DFT results

Within PBE+D3(BJ), VSeTe [No. 156] is found to have a volume of 21.4 Å3/atom. Within PBEsol, Ga6N5P [No. 8] is found to have a volume of 12.6 Å3/atom. CrNbMo2C2 [P3m1] was studied in PET-OMat-S (machine-learned potential), where its volume equals 12.3 Å3/atom. Within LDA, Mn6ZnGeC2 [No. 123] is found to have a volume of 10.3 Å3/atom. AuAgPb3 [No. 5] was studied in PET-MAD-S 1.6 (machine-learned potential), where its volume equals 26.6 Å3/atom. Within rev-vdW-DF2, Ge7SiC8 [P3m1] (+0.8% biaxial strain in the (0001) plane) is found to have a volume of 13.1 Å3/atom. W3MoS2Se6 [P3m1] was studied in PBE+D3(BJ), where its volume equals 19.2 Å3/atom. Within PBEsol, AlCoPtNi [Pmmm] (-1% uniaxial strain along [001]) is found to have a volume of 12.2 Å3/atom. Within CHGNet 0.3.0 (machine-learned potential), MgCdZn2S4 [P3m1] (-0.75% biaxial strain in the (0001) plane) is found to have a volume of 22.2 Å3/atom. rutile GeO2 [No. 136] (+0.8% axial strain in the [100] direction) was studied in SevenNet-l3i5 (machine-learned potential), where its volume equals 9.8 Å3/atom. In experiments on unstrained GeO2 (P42/mnm), the volume is 9.20 Å³/atom (diffraction). Ge4Si3 [No. 160] (-3.6% equibiaxial strain in (0001)) was studied in PBEsol, where its volume equals 20.3 Å3/atom. Within PBEsol, ZrTa8AlC6 [No. 187] (-0.8% equibiaxial strain in (0001)) is found to have a volume of 12.9 Å3/atom. Within PBEsol, double perovskite Ba2ZnOsO6 (at 3 GPa) is found to have a volume of 12.7 Å3/atom. Within PBE, ordered Ba0.5Sr0.5Bi3 [No. 123] is found to have a volume of 34.4 Å3/atom. Within PBE+D3(BJ), demicheleite-(Br) (BiSBr) [No. 62] (-2% equibiaxial strain in (010)) is found to have a volume of 26.1 Å3/atom. In the lab, unstrained BiSBr (Pnma) shows a volume of 26.00 Å³/atom (diffraction). Within PBE, Mg3Cr2Si [No. 227] is found to have a volume of 17.1 Å3/atom. Within SevenNet-l3i5 (machine-learned potential), KMnS2 [C2/c] (-0.8% uniaxial strain along [100]) is found to have a volume of 23.9 Å3/atom. Within PBE, Sr2HfTiO6 [No. 99] is found to have a volume of 13.3 Å3/atom. GeHf5N8 [I-4] was studied in PET-OMat-S (machine-learned potential), where its volume equals 13.2 Å3/atom. Within PET-OMAD-S (machine-learned potential), HfSi7C8 [Pm] is found to have a volume of 11.0 Å3/atom. Lu [No. 194] was studied in PBE, where its volume equals 29.1 Å3/atom. Experiment gives it a volume of 29.69 Å³/atom (diffraction). Within PBE+D3(BJ), W2S3Se [P3m1] is found to have a volume of 18.0 Å3/atom. Within optB86b-vdW, ordered Ta0.2Nb0.8P [No. 12] is found to have a volume of 16.4 Å3/atom. GeC [No. 160] was studied in GFN1-xTB (tight binding), where its volume equals 12.4 Å3/atom. V3GeN [No. 63] (at 7.5 GPa) was studied in r²SCAN, where its volume equals 11.3 Å3/atom. InAgSn2O6 [No. 121] was studied in PBE, where its volume equals 12.9 Å3/atom. Within SCAN, CoNiGeSi [Pmm2] (+2.4% uniaxial strain along [001]) is found to have a volume of 11.8 Å3/atom. Within WC, lithium-intercalated graphite (LiC6) is found to have a volume of 8.7 Å3/atom. Sn5MgO6 [No. 99] was studied in r2SCAN+D3(BJ), where its volume equals 17.3 Å3/atom. ordered Ta0.25Nb0.75Bi [No. 25] was studied in PBE+rVV10L, where its volume equals 23.1 Å3/atom. Sn4S7Se [P3m1] (+3% uniaxial strain along [0001]) was studied in PET-OMat-S+D3(BJ) (machine-learned potential), where its volume equals 23.7 Å3/atom. Within PBEsol, ordered Hf0.25Ti0.75N [No. 65] is found to have a volume of 9.9 Å3/atom.